We ran r²SCAN on fluorite-type PtGa2 and found that its volume is 17 Å³ per atom. Experiment gives it a volume of 17.21 Å³/atom (diffraction).